tetragonal Mn3P [I-4] | PBEsol+DMFT | max. long-lived d moment (PM state): 0.735 μ_B | maximum short-time (τ = 0) d-shell moment: 2.158 μ_B | quasiparticle mass renormalization: 1.802
monoclinic In3Al2Sb3As2 [Cm], at 2 GPa | PBE0 | calculated direct gap E_g,dir: 1.596 eV
monoclinic SiH3F [P21/c], +1.5% shear strain between [001] and [010] | r2SCAN+D3(BJ) | strain-induced change in total energy: 0.030 meV per atom | shear stress τ: 0.055 GPa
tetragonal HgPt5Pd2 [I4/mmm] | SOGGA11 | atomic volume: 15.7 Å³/atom
PtCoSn [C2/m], on the lattice of PtCoGa | TM | density of states within about 0.2 eV of the Fermi energy: 0.573 states/eV per atom | degree of spin polarisation around E_F: -11.48 % | largest atomic spin magnetic moment: 1.235 μ_B
cubic V3InN [Pm-3m] | r2SCAN | reflectance at 589 nm: 58.46 % | refractive index n (λ = 589 nm): 3.585 | 589 nm extinction coefficient: 3.674 | refractive index n (λ = 193 nm): 1.599 | 193 nm extinction coefficient: 2.868
tetragonal Fe5Si7 [I4mm], -3% biaxial strain in the (001) plane, other dimensions held | TASK | density of states within about 0.4 eV of the Fermi energy: 0.528 states/eV per atom | degree of spin polarisation around E_F: -57.49 % | largest atomic spin magnetic moment: 1.302 μ_B
rhombohedral Sc3C2 [R-3m], at 10 GPa | r2SCAN | lattice parameter a: 3.281 Å | cell parameter along the c axis: 24.33 Å | ρ: 3.491 g cm⁻³ | mean nearest-neighbour (NN) spacing: 2.203 Å | shortest C nearest-neighbour distance: 2.161 Å | distance from carbon to the furthest atom in its first coordination sphere: 2.370 Å
trigonal In5AlN3As3 [P3m1], +3% shear strain between [0001] and [11-20] | PET-OMat-S (machine-learned potential) | strain-induced change in total energy: 1.199 meV per atom | shear stress τ: 0.663 GPa
triclinic C11H24Cl6Tl2Te2 [P-1] | PET-MAD-S 1.6+D3(BJ) (machine-learned potential) (remark: without LO-TO splitting) | highest optical phonon frequency at Γ: 3135 cm⁻¹
rhombohedral CdGe2 [R-3m] | HSE06 | density of states within about 0.2 eV of the Fermi energy: 0.254 states/eV per atom | mean Fermi speed: 11.97 10⁵ m/s
tetragonal Fe3GaTl2 [P4/mmm] | LDA (remark: without LO-TO splitting) | highest optical phonon frequency at Γ: 252 cm⁻¹
Gd2S3-type Y2O3, -3% uniaxial strain along [010] | BEEF-vdW | calculated direct gap E_g,dir: 2.916 eV [experiment: unstrained Y2O3 (cubic, Ia-3): band gap = 5.6 eV]
rhombohedral SrSc2FeO6 [R-3] | LAK | magnetic moment: 0.20 μ_B/atom
triclinic C12H12N2Te2 [P-1] | r2SCAN+rVV10 | atomic volume: 11.2 Å³/atom [experiment: volume = 11.63 Å³/atom (93 K, diffraction)]
ZnSnO3 [R-3c] | PBEsol | hole conductivity effective mass (directional harmonic mean): 2.154 m_0
triclinic WSI4 [P-1] | HSE06+D3(BJ) | calculated direct gap E_g,dir: 1.276 eV | hole conductivity effective mass (directional harmonic mean): 1.025 m_0 | median optical transition energy E_med: 2.906 eV
tetragonal UNi2B2C [I4/mmm] | N12 | magnetic moment: 0.00 μ_B/atom
tetragonal Y2Ni3MnGe4 [P-4m2], -0.8% biaxial strain in the (001) plane | PBEsol | atomic volume: 15.6 Å³/atom
cubic ZrTl6 [Fm-3m] | PBEsol (remark: without LO-TO splitting) | highest optical phonon frequency at Γ: 130 cm⁻¹
tetragonal TaNbCo2Al4 [P-4m2] | OFR2 | E_form: -0.22 eV/atom
tetragonal BeCdSiO4 [I-4], on the lattice of BeCdGeO4 | HSE06 | B_0: 96 GPa
tetragonal Ni12AlP3 [P4/mmm] | PBEsol | lowest optical phonon frequency at Γ (imaginary shown as negative): 76.67 cm⁻¹
tetragonal VMnAl2 [P4/mmm] | r2SCAN (remark: doubtful) | elastic constant C33: 208.7 GPa | elastic constant C44: 124.6 GPa | m_L (most magnetic element): 0.017 μ_B | Poisson's ratio (Voigt–Reuss–Hill average): 0.220 | v_L (polycrystal): 7.137 km s⁻¹ | transverse sound velocity v_t of the polycrystalline aggregate: 4.278 km s⁻¹
Cs2AgBiBr6 [Fm-3m], at 1.5 GPa | LDA | calculated bandgap: 0.85 eV [experiment: Cs2AgBiBr6 (elpasolite (double perovskite), Fm-3m) at ambient pressure: band gap = 2.19 eV (powder, indirect)]
orthorhombic C6H2Br2N2O [P212121], at 4 GPa | LDA | hole conductivity effective mass (directional harmonic mean): 4.176 m_0
hexagonal LuAgSi [P-62m] | LDA | density of states within about 0.2 eV of the Fermi energy: 0.154 states/eV per atom
C2H6Hg [P21/c] | LDA (remark: doubtful) | hole conductivity effective mass (directional harmonic mean): 2.124 m_0
orthorhombic MoPt2Co [Cmcm] | PBEsol | atomic volume: 13.8 Å³/atom
RuPt [Pmma] | PBEsol+DMFT | calculated bandgap: 0.00 eV
tetragonal AgCd2AlS4 [I-42m] | TPSSh | calculated bandgap: 2.17 eV
tetragonal BaCaTe2 [P4/mmm], on the lattice of BaSrTe2 | vdW-DF-C09 | B_0: 34 GPa